Calculated properties

formula  space group  system  method  remark  result  observed
trigonal ULa₂O₆  P3̄m1  -  HSE  -  calculated band gap 3.25 eV  -
orthorhombic Cs₃RbC₄O₄  Amm2  -  MS-B86bl  -  calculated band gap 2.72 eV  -
rhombohedral IrPd₃As₈  R3̄  substitutional P impurity at the As site (next to 1 As and 3 Pd), substituted fraction x = 1/16  PET-OMat-S (machine-learned potential)  -  substitution energy -0.03 eV  -
rhombohedral FrKCl₂(112̄0) surface  R3̄m  slab thickness = 7.0 Å  PBEsol+SOC  -  calculated smallest direct gap 3.716 eV  -
Zn5SSe2Te2  Cm  neutral Zn vacancy (next to 1 Se and 3 Te), 30-atom cell, from the pure elements  r²SCAN  -  formation energy 2.76 eV  -
hexagonal Sc₃NiPtCu₃  P6̄2c  -  PET-OMat-S (machine-learned potential)  -  bulk modulus 100 GPa  -
monoclinic SrAl₁₂  C2/m  substitutional Zn impurity at the Al site (site 3 of 3), substituted fraction x = 1/24  r2SCAN+SOC  -  density of states within about 0.4 eV of the Fermi level 0.387 states/eV per atom  -
orthorhombic ZrTi₂VN₄  F222  neutral Ti monovacancy (site 1 of 2), 32-site supercell  HSE  -  density of states within about 0.4 eV of the Fermi level 0.166 states/eV per atom; net spin moment of the cell 0.013 μB; largest spin moment on one atom 1.936 μB  -
trigonal Mg₂MnI₆  P3̄1m  -  LDA  -  largest spin moment on one atom 4.206 μB  -
hexagonal TiAgIn(112̄0) surface  P6₃/mmc  slab thickness = 7.0 Å  HSE12s  -  density of states within about 0.2 eV of the Fermi level 0.719 states/eV per atom  -
hexagonal HfPdSn  P6₃mc  substitutional Mo impurity at the Hf site, substituted fraction x = 1/12  HSE  -  density of states within about 0.4 eV of the Fermi level 0.231 states/eV per atom  -
tetragonal HfWO₄(100) surface  P4/nmm  slab thickness = 7.1 Å  vdW-DF-cx  doubtful: the cells may differ in a second way, such as a distortion that only some of them made, so their differences needn't come from the stated change  density of states within about 0.2 eV of the Fermi level 0.292 states/eV per atom  -
InAl2As3  Cc  Ga substituting for In, 1 in 8  LDA  -  calculated widest gap near the Fermi level 1.137 eV; calculated gap between filled and empty levels 1.137 eV  -
tetragonal CsNi₂F₆  I4₁/amd  neutral F monovacancy, 36-site supercell  r2SCAN+rVV10  -  density of states within about 0.4 eV of the Fermi level 0.254 states/eV per atom; spin polarisation near the Fermi level 34.21 %; net spin moment of the cell 13 μB; largest spin moment on one atom 1.533 μB  -
cubic NiO  -  -  r2SCAN+rVV10  not the ground state  largest spin moment on one atom 1.698 μB  ordered moment 1.698 μB (for Ni, 300 K, neutron powder diffraction)
monoclinic Cs₂In₂As₂O(010) surface  C2/m  slab thickness = 4.3 Å  HSEsol  -  calculated band gap 1.38 eV  -
cubic AgAl₇  Fm3̄m  substitutional Cd impurity at the Ag site, substituted fraction x = 1/4  mBEEF  doubtful: it includes the strain energy of another functional's geometry  substitution energy 0.64 eV  -
TiGa2F8  C2/m  (010) surface, 3.4 Å film  GGA-PBEsol  -  surface energy 0.72 J/m²  -
tetragonal HfTa₄Si₃(101) surface  I4/mcm  slab thickness = 6.8 Å  r²SCAN  -  work function 3.97 eV  -
Y4CuSn8  Pmm2  Hf substituting for Y (site 3 of 4), 1 in 8  vdW-DF2  -  density of states within about 0.4 eV of the Fermi level 0.368 states/eV per atom  -
trigonal ZrNb₂MoN₄(112̄0) surface  P3m1  slab thickness = 6.0 Å  r²SCAN  -  mean distance to the nearest neighbour 2.061 Å; distance between the film's outermost nuclei 4.652 Å; shortest distance between two atoms 1.961 Å  -
monoclinic GeSi₅(010) surface  P2₁/m  7.7 Å thick hydrogen-passivated film  HSE03  -  electron affinity 3.33 eV  -
BaCu2P4  Fddd  (010) surface, 10.0 Å film  r2SCAN+SOC  -  work function 3.70 eV  -
orthorhombic CoPd₂Ni₅(001) surface  Immm  slab thickness = 7.5 Å  r²SCAN  -  work function 4.50 eV  -